As2S3 in P21/m by HSE06 => computed direct band gap 1.440 eV [measured: As2S3 (phase not stated): smallest direct gap = 2.9 eV (single crystal, optical absorption and reflectivity)]
Ru2GeSi in P21 by LAK => computed direct band gap 0.416 eV [measured: RuSi0.5Ge0.5 (alloy, P213): band gap = 0.2 eV (electrical transport)]
ZrSnPtS6 in P3m1 by HSE06 => computed direct band gap 2.068 eV
BaSbH in P1 by HSE06 => computed direct band gap 1.046 eV
MgB4 in Pnma, +2.4% biaxial strain parallel to (100), zero out-of-plane strain by r2SCAN => computed direct band gap 0.895 eV
C4H5N2O3P in P21/c, at 3 GPa by HSE06+D3(BJ) => computed direct band gap 3.862 eV
LaInS2 in R-3m by r2SCANh => computed direct band gap 2.869 eV
C4H6As10 in P21/c by HSE06+D3(BJ) => computed direct band gap 0.705 eV
AgNa2Cl3 in P-3m1 by AK13 => computed direct band gap 5.149 eV
AgAlO2 in P63/mmc by r2SCAN0 => computed direct band gap 5.273 eV
SnH3Cl in Cmc21 by rVV10 => computed direct band gap 4.044 eV
Zr2Hf2S7Se in Cm, pressure: 4 GPa by HSE06 => computed direct band gap 0.881 eV
n-decane (C10H22) by HISS => computed direct band gap 8.932 eV
C10H24P2O4 in C2/m, -2% [001] uniaxial strain by HSE06+D3(BJ) => computed direct band gap 5.134 eV
CsNa2TaSe3O in Cm, pressure: 2 GPa by mTASK => computed direct band gap 3.896 eV
InAlB2N4 in I-42m by B1WC => computed direct band gap 4.132 eV